Simulation summary

Calculations on As1 Cd1 Sb1 Sn1 [R3m] with PBEsol yield a calculated band gap of 0.0 eV.
With vdW-DF-cx, we obtain for Al3 Rh2 Ti1 [P4/mmm] a calculated band gap of 0.0 eV.
With SG4, we obtain for Cu2 Hg1 Te2 [Pmmn] a calculated band gap of 0.0 eV.
Calculations on Al1 B1 Cu2 Se4 [I-4] with GW (G₀W₀@r2SCAN) yield a calculated band gap of 2.3 eV.
Calculations on TiIrMgAl [F-43m] (on the lattice of TiIrZnAl) with BLYP yield a calculated band gap of 0.9 eV.
With HISS, we obtain for Ni6 Ta1 V1 [Cmmm] (uniaxial [100] strain of +3%, laterally clamped) a calculated band gap of 0.0 eV.
With HSE06, we obtain for half-Heusler MnCoTe a calculated band gap of 0.0 eV.
With HSEsol, we obtain for ordered CrSe1.25S0.75 [Cm] (remark: doubtful: a missing or small moment may come from starting with too little spin, or none) a calculated band gap of 0.7 eV.
Calculations on ZnSc2SnN4 [I-4] (on the lattice of ZnAl2SnN4) with MS0 yield a calculated band gap of 2.9 eV.
Calculations on Cs2AgAlCl6 [Fm-3m] (on the lattice of Cs2KAlCl6) with PBEsol+D3(BJ) yield a calculated band gap of 2.1 eV.
Calculations on O2 Sn1 [Pnma] (at the lattice parameters of TiO2) with r2SCAN yield a calculated band gap of 3.0 eV. Experimentally, unstrained O2 Sn1 (rutile, P42/mnm) has a band gap of 3.8 eV (powder, UV-vis-NIR diffuse reflectance).
Calculations on Cs1 Nb1 Se4 Tl2 [I-42m] (at the lattice parameters of RbTl2NbSe4) with DD-RSH-CAM yield a calculated band gap of 3.0 eV.